First-principles data

rhombohedral ordered In0.5Ga0.5Sb (R-3m) by PBEsol -> density of states within about 0.2 eV of the Fermi level 0.571 states/eV per atom, mean Fermi velocity 9.073 10⁵ m/s
monoclinic ordered In0.75Al0.25N (C2/m) by WC -> calculated band gap 0.4 eV
ordered W0.5Mo0.5Se2, 2D form by r2SCAN -> hole mass (harmonic mean over directions) 0.506 m_e
orthorhombic Ge5Lu2Ni3 (Ibam) by PBE -> net magnetic moment 0.0 μB per atom
indium(II) telluride (InTe), 2D form, in-plane εxx = εyy = -2% by LDA (remark: without LO-TO splitting) -> highest zone-center phonon frequency 218 cm⁻¹
rhombohedral AgGaSeTe (R3m) by optB88-vdW -> formation energy 0.0 eV per atom
TiNbRu2 (Fm-3m) by LDA (remark: doubtful) -> density of states within about 0.2 eV of the Fermi level 0.816 states/eV per atom
B20 iron monosilicide by WC -> calculated band gap 0.1 eV [experiment: band gap 0.06 eV (B20, approximate value)]
cubic AuMgN (F-43m) by PBEsol -> volume 14 Å³ per atom
epsilon-bismuth trioxide by B3LYP -> calculated band gap 3.8 eV [experiment: Bi2O3 (α, monoclinic, P21/c): band gap 2.85 eV]
Ga4P2AsSb (P-42m) by PBE+D3(BJ) -> bulk modulus 66 GPa
tetragonal FeLaO6Ti2 (I-42m) by MACE-MPA-0 (machine-learned potential) -> volume 12 Å³ per atom
orthorhombic ordered Zr0.25Ti0.75O2 (C222), (010)-plane biaxial strain: -1.5% by PBE -> longest distance from Zr to its first shell of neighbours 2.144 Å, strain normal to the (010) plane 2.232 %
monoclinic ordered Ga0.5Al0.5N (C2/m) by PBEsol -> calculated band gap 2.2 eV
cubic AlInO3 (Pm-3m), at 8 gigapascals by PBEsol -> lattice constant a 3.632 Å, density 6.581 g/cm³, mean distance to the nearest neighbour 1.966 Å, shortest distance from O to its first shell of neighbours 1.816 Å, longest distance from O to its first shell of neighbours 1.816 Å, change in volume -3.688 %
TaRhCo2 (P4/mmm) by PBE -> density of states within about 0.2 eV of the Fermi level 0.806 states/eV per atom, mean Fermi velocity 3.132 10⁵ m/s, shear modulus (Hill average) 137.5 GPa, Young's modulus (Hill average) 349.2 GPa, elastic constant C11 385.8 GPa, elastic constant C12 202.3 GPa
monoclinic Ba2O9SrTi3 (Pm) by vdW-DF-cx -> calculated smallest direct gap 2.427 eV
trigonal Al3As2Sb (P3m1), (0001)-plane biaxial strain: -1.5% by B3PW91 -> calculated band gap 1.8 eV
trigonal ordered Si0.5Ge0.5 (P3m1), (0001)-plane biaxial strain: +1.6% by GW (G0W0@PBE) -> calculated band gap 0.7 eV [experiment: Si0.5Ge0.5 (alloy, amorphous): optical gap 1.45 eV (film, hydrogenated a-Si,Ge:H, about 50 at.% Ge, glow discharge, Tauc plot)]
Zr2AlC MAX phase (P63/mmc), -1% uniaxial strain along [0001] by SevenNet-0 (machine-learned potential) -> volume 18 Å³ per atom
HfSnS4 (P2/m), +1.5% biaxial strain in the (100) plane by HSE06 -> calculated smallest direct gap 1.058 eV
tetragonal BFN (Ba2FeNbO6) (P4/mmm), (001)-plane biaxial strain: +1.6% by CHGNet 0.3.0 (machine-learned potential) -> volume 14 Å³ per atom
orthorhombic AlAs2Ga3P2 (I2_12_12_1) by r2SCAN+D3(BJ) (remark: doubtful: it includes the strain energy of another functional's geometry) -> energy relative to the Pmm2 order 0.427 meV/atom
rhombohedral ordered Sn0.2Si0.8C (R3m) by r2SCAN -> mean electron effective mass 0.39 electron masses
rock-salt ZnO (Fm-3m) by PBE+D3(BJ) -> volume 10 Å³ per atom [experiment: ZnO (P63mc): volume 11.90 Å³/atom (298 K, diffraction)]
monoclinic ordered Ta0.5Nb0.5Bi (Cm) by PET-OMAD-S (machine-learned potential) -> lowest optical phonon at the zone centre (negative if imaginary) 54.62 cm⁻¹
hexagonal B4Rh5 (P6_3/mmc) by LAK (remark: doubtful) -> density of states within about 0.4 eV of the Fermi level 0.311 states/eV per atom
orthorhombic GePdPtSiZr2 (Pmm2) by PET-OMat-S (machine-learned potential) -> bulk modulus 136 GPa
cubic As2O7Pb2 (Fd-3m) by PBE (remark: doubtful) -> density of states within about 0.4 eV of the Fermi level 0.316 states/eV per atom
orthorhombic NiPtSi2 (Pmc2_1), (010)-plane biaxial strain: +1% by LDA -> lattice constant a 3.459 Å, lattice constant b 5.696 Å, lattice constant c 5.393 Å, density 9.688 g/cm³, mean distance to the nearest neighbour 2.306 Å, shortest distance from Si to its first shell of neighbours 2.281 Å
tetragonal Cd3Pb3S2Se4 (P4mm), (110)-plane biaxial strain: +0.8% by PBE -> volume 27 Å³ per atom
orthorhombic BiFe (Cmcm) by PBEsol (remark: not the ground state) -> volume 19 Å³ per atom